{"formula": "LiHF2", "sg": "R-3m", "xc": "DFT (r2SCAN)", "volume [Å³ per atom]": 8}
{"formula": "Fe3Pt4Ni5", "sg": "Amm2", "case": "+3% (010) biaxial strain", "xc": "DFT-PBEsol", "remark": "doubtful: the average over energy may be far from the value at the Fermi level itself, and can even change the other way", "density of states within about 0.4 eV of the Fermi level [states/eV per atom]": 0.959}
{"formula": "Pd3Ni3Mn2N2", "sg": "P4mm", "case": "uniaxially strained by -1.6% along [001]", "xc": "DFT-PBE", "lattice constant a [Å]": 4.026, "lattice constant c [Å]": 7.784, "density [g/cm³]": 8.335, "mean distance to the nearest neighbour [Å]": 2.095, "shortest distance from N to its first shell of neighbours [Å]": 1.809, "longest distance from N to its first shell of neighbours [Å]": 2.091}
{"formula": "stumpflite (PtSb)", "experiment": "volume 20.10 Å³/atom (diffraction)", "xc": "MACE-MPA-0 (machine-learned potential)", "volume [Å³ per atom]": 21}
{"formula": "BaLu2Zr", "sg": "P-6m2", "xc": "rSCAN", "density of states within about 0.2 eV of the Fermi level [states/eV per atom]": 1.037, "mean Fermi velocity [10⁵ m/s]": 2.916}
{"formula": "double perovskite Ba2CoWO6", "experiment": "ordered moment 2 μB (for Co, at 2 K, by neutron diffraction, on a powder)", "xc": "DFT-PBE", "density of states within about 0.2 eV of the Fermi level [states/eV per atom]": 0.463, "spin polarisation near the Fermi level [%]": -99.99, "largest spin moment on one atom [μB]": 2.567}
{"formula": "MgCO3", "sg": "Pnma", "experiment": "MgCO3 (R-3c): formation enthalpy -1112.9 kJ/mol, or -2.3069 eV/atom (298 K)", "xc": "PBEsol+D3", "remark": "doubtful: it includes the strain energy of another functional's geometry", "energy of formation [eV per atom]": -2.1}
{"formula": "Hf2TiNbN4", "sg": "Pmmm", "xc": "AM05", "density of states within about 0.2 eV of the Fermi level [states/eV per atom]": 0.380}
{"formula": "HfZrVS6", "sg": "P3m1", "xc": "DFT-PBEsol", "energy of formation [eV per atom]": -1.1}
{"formula": "C15 ZrV2", "sg": "Fd-3m", "xc": "DFT-PBE", "density of states within about 0.2 eV of the Fermi level [states/eV per atom]": 2.109}
{"formula": "TaVSe5", "sg": "Pmm2", "xc": "HSEsol", "calculated band gap [eV]": 0.9}
{"formula": "ordered Mg0.25Zn0.75Se", "sg": "P3m1", "case": "using the MgZn3S4 cell parameters", "xc": "WC", "calculated band gap [eV]": 2.1}